First-principles data

* CoC$_{4}$N$_{2}$H$_{4}$Cl$_{2}$ (space group Cmmm): HSE06 net magnetic moment μ 0.08 μ_B/atom
* Sn (space group Fm-3m): GFN1-xTB (tight binding) Hill-averaged shear modulus G$_{H}$ 78.57 GPa, E$_{VRH}$ 206.4 GPa, energy relative to the I4/mmm phase -89.79 meV atom⁻¹, isotropic Poisson ratio (VRH) 0.314, longitudinal sound speed in the polycrystalline material 5.438 km/s, polycrystalline shear wave velocity 2.834 km/s; vs experiment: Sn (I41/amd): shear modulus 18.4 GPa (cast), Young's modulus 49.9 GPa (cast), Poisson's ratio 0.33 (293 K, annealed), longitudinal speed of sound 3.32 km/s (298 K, rolled); Sn (β-Sn (white), I41/amd): transverse speed of sound 1650 m/s (293 K)
* Tl$_{3}$AgH$_{4}$ (space group Imm2), cell parameters taken from Cs$_{3}$AgH$_{4}$: N12-SX calculated band gap E$_{g}$ 1.46 eV
* RuCo$_{4}$Ni (space group P3m1): LDA ΔE$_{f}$ 0.08 eV atom⁻¹
* C$_{28}$H$_{14}$O$_{6}$ (space group P2$_{1}$/c): rVV10 unit-cell edge length a 7.175 Å, lattice parameter b 7.614 Å, unit-cell parameter c 17.45 Å, crystal density 1.588 g/cm³, mean NN distance 1.189 Å, lattice parameter β (conventional cell) 101.7 °
* MgCd$_{2}$Zn$_{2}$O$_{5}$ (space group P1), (001) in-plane biaxial strain of -1%: r2SCAN unit-cell edge length a 3.313 Å, lattice parameter b 4.740 Å, unit-cell parameter c 9.004 Å, crystal density 5.697 g/cm³, mean NN distance 2.008 Å, shortest bond length from Zn to its first coordination sphere 1.951 Å
* C$_{2}$H$_{12}$N$_{12}$O$_{4}$ (space group C2/c), P = 2 GPa: rVV10 mean atomic volume 8.6 Å³/atom; vs experiment: C2H12N12O4 (C2/c) at ambient pressure: volume 9.21 Å³/atom (173 K, diffraction)
* HP1-SiS$_{2}$, under +2.4% shear between [010] and [100]: HSE06+D3 calculated minimum direct band gap 4.529 eV, directional harmonic mean hole mass ⟨1/m$_{h}$*⟩⁻¹ 1.546 m_e, E(ε) − E(0) 0.238 meV atom⁻¹, τ$_{shear}$ 0.134 GPa
* AuSb$_{3}$O$_{6}$ (space group P2/m), P = 5 GPa: PBEsol longest O–neighbour distance in the first coordination sphere 2.361 Å, ΔV/V$_{0}$ -6.020 %
* MgZnGeSiAs4 (space group I-4): HSE06 mean atomic volume 23.1 Å³/atom
* BeZn$_{2}$Se$_{2}$Te (space group P3m1), (10-10) in-plane biaxial strain of +0.75%: DD-r²SCANH calculated minimum direct band gap 1.837 eV
* Ca$_{3}$MgO$_{12}$ (space group C2): PBEsol average electron effective mass 1.89 m_e
* Sb$_{2}$InSn (space group P4/mmm), (001) plane strained biaxially by -3%, remaining dimensions unchanged: HSE06 mean in-plane normal stress in the tension-positive convention -6.058 GPa
* MnFe3 (space group Fm-3m): LDA calculated band gap E$_{g}$ 0.00 eV
* Sr$_{2}$ScTaO$_{6}$ (space group P4/mmm): r2SCAN (remark: doubtful) directional harmonic mean hole mass ⟨1/m$_{h}$*⟩⁻¹ 1.466 m_e
* TaMo$_{2}$S$_{5}$Te (space group P3m1): vdW-DF2 mean atomic volume 21.8 Å³/atom